CoAuSn (No. 139), under 6 GPa pressure; r2SCAN; length of lattice vector a 3.994 angstrom; lattice constant c 12.32 angstrom; calculated density 12.66 g/cm³; avg. NN distance rNN 2.631 angstrom; shortest Au nearest-neighbour distance 2.625 angstrom; longest Au bond length in the first coordination shell 2.825 angstrom
Cr3Se4 (No. 2), +1.5% equibiaxial strain in (001); PBEsol; length of lattice vector a 3.532 angstrom; lattice parameter b 6.351 angstrom; lattice constant c 6.617 angstrom; calculated density 6.195 g/cm³; avg. NN distance rNN 2.478 angstrom; shortest Cr nearest-neighbour distance 2.451 angstrom [experiment: unstrained Cr3Se4 (monoclinic, NiAs-related, C2/m): density = 5.818 g/cm³ (X-ray density, X-ray diffraction)]
SnO (Cmce), at 6 GPa; HSE06+D3; length of lattice vector a 4.484 angstrom; lattice parameter b 4.871 angstrom; lattice constant c 11.28 angstrom; calculated density 7.266 g/cm³; avg. NN distance rNN 2.124 angstrom; shortest Sn nearest-neighbour distance 2.124 angstrom [experiment: SnO (tetragonal, P4/nmm) at ambient pressure: density = 6.446 g/cm³ (273 K)]
Ti2TeSe6 (C2/m); r²SCAN+rVV10; length of lattice vector a 16.50 angstrom; lattice parameter b 3.676 angstrom; lattice constant c 7.562 angstrom; calculated density 5.207 g/cm³; avg. NN distance rNN 2.579 angstrom; β angle of the conventional unit cell 104.1 degrees
SrZnF4 (No. 88); PBEsol; length of lattice vector a 5.433 angstrom; lattice constant c 11.64 angstrom; calculated density 4.429 g/cm³; avg. NN distance rNN 2.015 angstrom [experiment: a = 5.448, c = 11.657 Å (diffraction)]
Ca2Mg2SiGe (No. 26); HSE06; length of lattice vector a 4.436 angstrom; lattice parameter b 8.324 angstrom; lattice constant c 7.492 angstrom; calculated density 2.755 g/cm³; avg. NN distance rNN 2.864 angstrom
SrCa3Hf4Sb8 (R-3m), at 2 GPa; r2SCAN; length of lattice vector a 8.363 angstrom; lattice constant c 21.91 angstrom; calculated density 7.115 g/cm³; avg. NN distance rNN 2.962 angstrom; shortest Sr nearest-neighbour distance 3.177 angstrom; longest Sr bond length in the first coordination shell 3.177 angstrom
Sr3Sb2O8 (No. 166); r2SCAN; length of lattice vector a 5.934 angstrom; lattice constant c 20.27 angstrom; calculated density 5.114 g/cm³; avg. NN distance rNN 2.009 angstrom; shortest Sb nearest-neighbour distance 1.867 angstrom; longest Sb bond length in the first coordination shell 1.882 angstrom
Ge4SiC5 (No. 160); r²SCAN+rVV10; length of lattice vector a 3.024 angstrom; lattice constant c 47.54 angstrom; calculated density 5.010 g/cm³; avg. NN distance rNN 1.883 angstrom; shortest Si nearest-neighbour distance 2.451 angstrom; longest Si bond length in the first coordination shell 2.451 angstrom
Sr4Pd8Bi3Sb (No. 42); r2SCAN; length of lattice vector a 9.525 angstrom; lattice parameter b 14.35 angstrom; lattice constant c 11.42 angstrom; calculated density 8.297 g/cm³; avg. NN distance rNN 2.817 angstrom; shortest Sb nearest-neighbour distance 2.693 angstrom
K4NiPdS4 (No. 12), -3.6% equibiaxial strain in (001); HSE06; length of lattice vector a 9.700 angstrom; lattice parameter b 6.884 angstrom; lattice constant c 7.081 angstrom; calculated density 3.311 g/cm³; avg. NN distance rNN 2.617 angstrom; shortest Pd nearest-neighbour distance 2.365 angstrom
BaCoZnAl (No. 160), +4.5% equibiaxial strain in (11-20); r2SCAN; length of lattice vector a 4.402 angstrom; lattice constant c 17.98 angstrom; calculated density 4.947 g/cm³; avg. NN distance rNN 2.675 angstrom; shortest Al nearest-neighbour distance 2.457 angstrom; longest Al bond length in the first coordination shell 2.615 angstrom
Ta2CoIrGe2 (No. 26); r2SCAN; length of lattice vector a 3.789 angstrom; lattice parameter b 7.277 angstrom; lattice constant c 6.382 angstrom; calculated density 14.31 g/cm³; avg. NN distance rNN 2.468 angstrom; shortest Ta nearest-neighbour distance 2.625 angstrom
PuRu2Si2 (No. 69); PBEsol (remark: not the ground state); length of lattice vector a 5.786 angstrom; lattice parameter b 5.808 angstrom; lattice constant c 9.641 angstrom; calculated density 10.30 g/cm³; avg. NN distance rNN 2.520 angstrom; shortest Pu nearest-neighbour distance 3.145 angstrom
In4AlP4As (No. 119); r2SCAN; length of lattice vector a 4.137 angstrom; lattice constant c 29.28 angstrom; calculated density 4.539 g/cm³; avg. NN distance rNN 2.515 angstrom
SrAg6As2 (P4/mmm), at 3 GPa; r2SCAN; length of lattice vector a 4.188 angstrom; lattice constant c 9.930 angstrom; calculated density 8.434 g/cm³; avg. NN distance rNN 2.780 angstrom; shortest As nearest-neighbour distance 2.661 angstrom; longest As bond length in the first coordination shell 2.675 angstrom